{"formula": "rhombohedral thorium(IV) nitride", "sg": "No. 166", "experimental value": "formation enthalpy -1300 kJ/mol (298 K)", "xc": "BLYP", "formation energy [eV/atom]": -1.64}
{"formula": "orthorhombic perovskite sodium magnesium fluoride", "experimental value": "bulk modulus 81 GPa (orthorhombic perovskite, powder, XRD equation of state)", "xc": "B3LYP", "bulk modulus [GPa]": 73}
{"formula": "orthorhombic Ca10Ge16B6O51", "sg": "No. 32", "case": "structure from r2SCAN relaxation", "xc": "HLE17", "calculated band gap [eV]": 3.67}
{"formula": "pyrochlore yttrium dititanate", "case": "structure from r2SCAN relaxation", "xc": "r2SCANh", "calculated least direct gap [eV]": 4.19}
{"formula": "tetragonal lead(II) oxide", "sg": "No. 129", "experimental value": "refractive index 2.61 (litharge), size of the birefringence 0.13 (litharge, at 671 nm, ordinary minus extraordinary index, Li light)", "xc": "LDA", "remark": "of the electrons alone, at long wavelengths", "refractive index": 2.61, "birefringence": 0.124}
{"formula": "monoclinic Ba6SbB3S12", "sg": "No. 14", "xc": "optB86b-vdW", "calculated least direct gap [eV]": 2.50}
{"formula": "double perovskite cesium sodium iron chloride", "sg": "No. 225", "experimental value": "highest zone-centre phonon 299.7 cm⁻¹ (single crystal, 110 K, polarised Raman scattering)", "xc": "LAK", "remark": "without LO-TO splitting", "highest zone-center phonon [cm-1]": 293}
{"formula": "cubic ScAu", "sg": "No. 221", "experimental value": "formation enthalpy -152 kJ/mol", "xc": "r²SCAN", "formation energy [eV/atom]": -0.86}
{"formula": "orthorhombic BaY2ZnO5", "sg": "No. 62", "case": "cell and ions relaxed in r2SCAN+rVV10", "xc": "r²SCAN", "remark": "of the electrons alone, at long wavelengths", "refractive index": 2.05, "birefringence": 0.0211}
{"formula": "potassium chloride", "experimental value": "shear modulus 9.44 GPa, Young's modulus 25 GPa (cubic, 293 K, polycrystalline average calculated from single-crystal elastic data), Poisson's ratio 0.29 (rocksalt), C11 38.8 GPa (single crystal), C12 7.1 GPa (NaCl type, single crystal, 298 K)", "xc": "optB88-vdW", "isotropic shear modulus [GPa]": 10.7, "isotropic Young's modulus [GPa]": 27.3, "isotropic Poisson's ratio": 0.277, "elastic constant C11 [GPa]": 51.0, "elastic constant C12 [GPa]": 5.1, "elastic constant C13 [GPa]": 5.1}
{"formula": "CrAs", "sg": "Pnma", "xc": "revPBE+D3", "formation energy [eV/atom]": -0.27}
{"formula": "gamma-tungsten trioxide", "experimental value": "a = 7.297, b = 7.528, c = 7.68 Å (monoclinic, powder, P21/n setting, XRD Rietveld refinement, on the paper's own axes)", "xc": "revPBE+D3", "remark": "D3 may have made this false", "lattice constant a [Å]": 7.356, "lattice constant b [Å]": 7.510, "lattice constant c [Å]": 10.732, "cell angle β [degrees]": 132.19}
{"formula": "rock-salt lanthanum nitride", "sg": "No. 225", "experimental value": "a = 5.3 Å (NaCl type)", "xc": "MS2", "lattice constant a [Å]": 5.272}
{"formula": "cubic barium", "sg": "No. 229", "experimental value": "longitudinal speed of sound 2080 m/s (295 K), transverse speed of sound 1.28 km/s, Debye temperature 110 K (bcc)", "xc": "vdW-DF-cx", "longitudinal speed of sound [km/s]": 2.12, "transverse speed of sound [km/s]": 1.26, "Debye temperature [K]": 103}
{"formula": "D022 TaPd3", "sg": "No. 139", "experimental value": "volume 15.01 Å³/atom (diffraction)", "xc": "MS2", "volume [Å³/atom]": 14.9}
{"formula": "chalcopyrite ZnGeP2", "sg": "I-42d", "experimental value": "formation enthalpy -96.7 kJ/mol", "xc": "rVV10", "formation energy [eV/atom]": -0.23}